DFT results

BLYP gives PtRuTa2 in Cmmm (remark: doubtful: it includes the strain energy of another functional's geometry) a formation energy from the elements of -0.45 eV per atom.
GGA-PBEsol gives AuNiZr2 in Pmc2_1 a cell volume per atom of 18.1 Å3/atom.
mBJ gives brookite titanium dioxide in Pbca a computed lowest direct bandgap of 3.262 eV. Measurements on TiO2 (Pbca) find a band gap of 3.2 eV (brookite).
GGA-PBEsol gives calcium silicon nitride (CaSiN2) in P4/nmm (remark: without LO-TO splitting) a maximum zone-center phonon frequency (no LO-TO splitting) of 957 cm-1.
r²SCAN+D3(BJ) predicts that C14H4S12 in P-1 (-2% biaxial strain in the (001) plane) has a lattice parameter a of 6.035 Å, a lattice parameter b of 6.254 Å, a lattice constant c of 12.41 Å, a D_calc of 2.086 g/cm3, an average distance from each atom to its closest neighbor of 1.436 Å and a minimum first-shell coordination distance d_min of H of 1.083 Å.
r²SCAN predicts that potassium hexaiodotellurate (K2TeI6) in I4/m has a computed VBM–CBM gap of 1.78 eV. Experimentally, K2TeI6 (P21/c) has an optical gap of 1.38 eV (optical).
PET-OMAD-S (machine-learned potential) gives Ag2Cd2LaSb4Sc in P3m1 a cell volume per atom of 25.9 Å3/atom.
GGA-PBEsol gives AlCu2Nb in Fm-3m (remark: without LO-TO splitting) a maximum zone-center phonon frequency (no LO-TO splitting) of 271 cm-1.
GGA-PBEsol predicts that F4O2TeTl2 in I4/m (remark: without LO-TO splitting) has a maximum zone-center phonon frequency (no LO-TO splitting) of 769 cm-1.
PET-OMat-S (machine-learned potential) gives CoGeV in P4_2/mmc an energy relative to the ordered F-43m structure of 270.0 meV atom⁻¹.
r²SCAN predicts that GaMgPd4Zn2 in Cmmm (at 8 GPa) has a density of electronic states g(E) within roughly 0.4 eV on either side of the Fermi level of 0.282 states/eV per atom.
PET-OMat-S (machine-learned potential) gives PuIn2 in Cmmm (+0.75% biaxial strain in the (100) plane) (remark: not the ground state) a cell volume per atom of 25.8 Å3/atom.